{"compound": "Be3MnS4", "space_group": "I-42m, No. 121", "method": "r2SCAN meta-GGA", "volume [Å³/atom]": 16.1}
{"compound": "Sc3SiN", "space_group": "Pm-3m", "method": "r2SCAN, for the best-conducting or the mean polarisation", "remark": "above a zero of ε1 at 0.75 eV that is too damped to count", "energy of the lowest plasmon for the best-conducting or the mean polarisation [eV]": 14.89}
{"compound": "MoTe3O9", "space_group": "P31c, No. 159", "method": "DD-r2SCANH with spin-orbit coupling", "calculated band gap [eV]": 4.07}
{"compound": "ErSCl", "space_group": "Pmmn", "method": "r2SCAN+rVV10", "remark": "4f moments left out", "magnetic moment [μB/atom]": 0.00}
{"compound": "Mg2InPN4", "space_group": "Pmn21, No. 31", "method": "r2SCAN meta-GGA", "lattice thermal conductivity along a at 300 K by the Boltzmann equation in r2SCAN [W/(m K)]": 33.16, "lattice thermal conductivity along b at 300 K by the Boltzmann equation in r2SCAN [W/(m K)]": 25.15, "lattice thermal conductivity along c at 300 K by the Boltzmann equation in r2SCAN [W/(m K)]": 33.76, "free path beyond which half of the heat is carried at 300 K by the Boltzmann equation in r2SCAN [nm]": 361.1, "mean lattice thermal conductivity with one isotope of each element at 300 K by the Boltzmann equation in r2SCAN [W/(m K)]": 31.23, "share of the heat-carrying phonons' scattering that is by four-phonon collisions at 300 K by the Boltzmann equation in r2SCAN [%]": 2.1}
{"compound": "ordered ZnZr0.9375Ti0.0625N2", "space_group": "P1, No. 1", "method": "r2SCAN meta-GGA", "static dielectric constant": 15.6}
{"compound": "ZrSnO4", "space_group": "P2/c, No. 13", "method": "r2SCAN meta-GGA", "density [g/cm³]": 6.21, "energy above competing phases [meV/atom]": 40, "cohesive energy [eV/atom]": 6.15}
{"compound": "ordered Ba0.5Ca0.5Pt2", "space_group": "P6/mmm, No. 191", "method": "r2SCAN meta-GGA", "magnetic moment [μB/atom]": 0.00}
{"compound": "CaScC", "space_group": "R3m, No. 160", "system": "spin-orbit: if heavy", "method": "r2SCAN meta-GGA", "phonon-limited resistivity at 300 K along the best direction [μΩ cm]": 19.12, "ratio of the highest to the lowest resistivity by direction": 5.54, "phonon-limited resistivity at 77 K by Ziman's formula in r2SCAN, with any correction for spin-orbit coupling [μΩ cm]": 2.49, "rise of the phonon-limited resistivity with temperature at 300 K in r2SCAN, with any correction for spin-orbit coupling [% per K]": 0.414, "Drude lifetime of the electrons at 300 K in r2SCAN, with any correction for spin-orbit coupling [fs]": 28.4, "plasma energy in r2SCAN, with any correction for spin-orbit coupling [eV]": 2.56}
{"compound": "CsGaGe28P4", "space_group": "F-43m, No. 216", "method": "HSE06 hybrid DFT", "calculated least direct gap [eV]": 1.08, "density [g/cm³]": 4.54, "energy above competing phases [meV/atom]": 93}
{"compound": "MoIr2", "space_group": "Pmmn, No. 59", "system": "(100)-oriented surface", "method": "r2SCAN meta-GGA", "work function [eV]": 5.14}
{"compound": "CrB-type manganese monoboride", "method": "revTPSS", "largest atomic moment [μB]": 1.76, "magnetisation [T]": 1.27, "size of the spin polarisation at Fermi level [%]": 0.00, "lead of parallel spins over the best other order [meV per magnetic atom]": 25, "experimental value": "saturation moment per atom = 0.77 μB (10 K, vibrating-sample magnetometry)"}
{"compound": "MnCO3 (manganese carbonate)", "space_group": "R-3c, No. 167", "system": "temperature: 300", "method": "Boltzmann equation in PET-OMat, on a structure that the potential relaxed and DFT didn't", "share of the lattice thermal conductivity that is tunnelling between modes at 300 K by the Boltzmann equation in a learned potential [%]": 6.00, "share of the heat-carrying phonons' scattering that is by four-phonon collisions at 300 K by the Boltzmann equation in a learned potential [%]": 11.0, "free path beyond which half of the heat is carried at 300 K by the Boltzmann equation in a learned potential [nm]": 12.1, "lattice thermal conductivity along a at 300 K by the Boltzmann equation in a learned potential [W/(m K)]": 5.72, "lattice thermal conductivity along b at 300 K by the Boltzmann equation in a learned potential [W/(m K)]": 5.72, "lattice thermal conductivity along c at 300 K by the Boltzmann equation in a learned potential [W/(m K)]": 6.09, "experimental value": "thermal conductivity = 3.85 W/(m K) (polycrystal, 97% dense, 304 K, measured on a machined disk)"}
{"compound": "MgGeN2 (magnesium germanium nitride)", "space_group": "I-42d, No. 122", "method": "HSE06 hybrid DFT", "calculated least direct gap [eV]": 4.00, "calculated band gap with spin-orbit coupling [eV]": 4.00, "experimental value": "MgGeN2 (Pna21): band gap = 4.28 eV (film, optical transmittance)"}
{"compound": "AcN", "space_group": "P63mc", "method": "r2SCAN, at 0 K, by one route", "spontaneous polarisation [μC/cm²]": 60.1}
{"compound": "Ni2Ga2Al", "space_group": "P-3m1, No. 164", "method": "r2SCAN meta-GGA", "bulk modulus [GPa]": 145}
{"compound": "TiCl2 (titanium dichloride)", "space_group": "P63/mmc, No. 194", "method": "HSE06+D3", "magnetic moment [μB/atom]": 0.00}
{"compound": "Li3MgPt4Te4", "space_group": "P-43m, No. 215", "method": "r2SCAN+rVV10", "shear modulus [GPa]": 32, "Young's modulus [GPa]": 85}
{"compound": "Li2PbNiO4", "space_group": "P2/c", "method": "r2SCAN+U", "volume [Å³/atom]": 10.4}
{"compound": "LiAgSe", "space_group": "P4/nmm", "method": "r2SCAN+D4", "magnetic moment [μB/atom]": 0.00}
{"compound": "Ge31Si", "space_group": "I-43m", "system": "wavelength: 940, thickness: 600, diameter: 5, bias: 1.2, gap: HSE06, bands: hse06, electron mobility: 3900, hole mobility: 1900", "method": "HSE06, with r2SCAN's spin-orbit correction", "remark": "with an input set by hand", "calculated band gap in the photodiode [eV]": 0.68}
{"compound": "Sb3O3(BO3)", "space_group": "P63/m, No. 176", "method": "HSE06, of the electrons alone, at long wavelengths", "birefringence": 0.221, "refractive index": 1.708}
{"compound": "CdZnAs4", "space_group": "F222", "method": "r2SCAN+rVV10", "density [g/cm³]": 5.77, "energy above competing phases [meV/atom]": 29, "cohesive energy [eV/atom]": 2.68}
{"compound": "CdAlSbTe", "space_group": "R3m, No. 160", "system": "temperature: 300", "method": "Boltzmann equation in PET-MAD, on a structure that the potential relaxed and DFT didn't", "mean lattice thermal conductivity at 300 K by the Boltzmann equation in a learned potential [W/(m K)]": 8.20, "lattice thermal conductivity in its best direction at 300 K by the Boltzmann equation in a learned potential [W/(m K)]": 9.03, "lattice thermal conductivity in its worst direction at 300 K by the Boltzmann equation in a learned potential [W/(m K)]": 6.55, "ratio of the best direction's lattice thermal conductivity to the worst's at 300 K by the Boltzmann equation in a learned potential": 1.38, "mean lattice thermal conductivity with one isotope of each element at 300 K by the Boltzmann equation in a learned potential [W/(m K)]": 8.35, "mean width of the phonons, as a share of their frequency, at 300 K by the Boltzmann equation in a learned potential [%]": 0.92}